{"formula": "trigonal ScCu2As2", "sg": "P-3m1, no. 164", "xc": "r2SCAN meta-GGA", "atomic volume [A^3/atom]": 17.1}
{"formula": "orthorhombic CrVO4", "sg": "Cmmm, no. 65", "xc": "r2SCAN+U", "atomic volume [A^3/atom]": 9.7, "lab value": "CrVO4 (Cmcm): volume = 11.38 Å³/atom (diffraction)"}
{"formula": "tetragonal Fe5Al3", "sg": "P4/mbm, no. 127", "xc": "r2SCAN meta-GGA", "atomic volume [A^3/atom]": 12.8}
{"formula": "perovskite YTiO3", "xc": "r2SCAN meta-GGA", "atomic volume [A^3/atom]": 11.5, "lab value": "volume = 11.55 Å³/atom (293 K, diffraction)"}
{"formula": "trigonal Mg2CdO3", "sg": "P-3m1, no. 164", "xc": "r2SCAN meta-GGA", "atomic volume [A^3/atom]": 10.5}
{"formula": "tetragonal Ti2MnCo5B2", "sg": "P4/mbm, no. 127", "xc": "r2SCAN meta-GGA", "atomic volume [A^3/atom]": 10.5}
{"formula": "1T-ZrS2", "sg": "P-3m1", "case": "no spin", "xc": "r2SCANh", "atomic volume [A^3/atom]": 23.9}
{"formula": "tetragonal ZnIn2SnP4", "sg": "I-4, no. 82", "xc": "r2SCAN meta-GGA", "atomic volume [A^3/atom]": 24.1}